First-principles data

| Formula | Space group | Method | Remark | Formation energy from the elements [eV per atom] | observed |
|---|---|---|---|---|---|
| tetragonal AgY₄Zn | P4/mmm | PBEsol | - | -0.21 | - |
| hexagonal PtTe₂ | P6₃mc | r2SCAN+D3(BJ) | - | -0.42 | PtTe2 (P-3m1): formation enthalpy = -81 kJ/mol (powder, 298.15 K, calorimetry) |
| hexagonal Al₅Mo | P6₃22 | HSE06 | - | -0.28 | - |
| NbWSe4 | Cm | rev-vdW-DF2 | - | -0.71 | - |
| trigonal GeO₆Si₂Zn | P3m1 | LDA | doubtful: it includes the strain energy of another functional's geometry | -1.86 | - |
| monoclinic HfS₂Se₂Sn | Cm | HSE06+D3(BJ) | - | -1.06 | - |
| BaSrAu2S2H2 | P4mm | TM | doubtful: it includes the strain energy of another functional's geometry | -0.71 | - |
| hexagonal MoS₂Te₂Ti | P6̄m2 | LDA | doubtful: it includes the strain energy of another functional's geometry | -0.80 | - |
| monoclinic F₆Ge₂Pb | C2/m | PBEsol | - | -2.15 | - |
| rhombohedral As₇Ga₃InSb₃ | R3m | PBEsol | - | 0.01 | - |
| tetragonal InTi₃ | P4/mmm | MACE-MPA-0 (machine-learned potential) | doubtful: it relaxed to a cell whose proportions differ from the given one's by over 8% | -0.10 | - |
| monoclinic ordered CoSi₀.₅Ge₀.₅ | P2₁ | AM05 | doubtful: it includes the strain energy of another functional's geometry | -0.54 | - |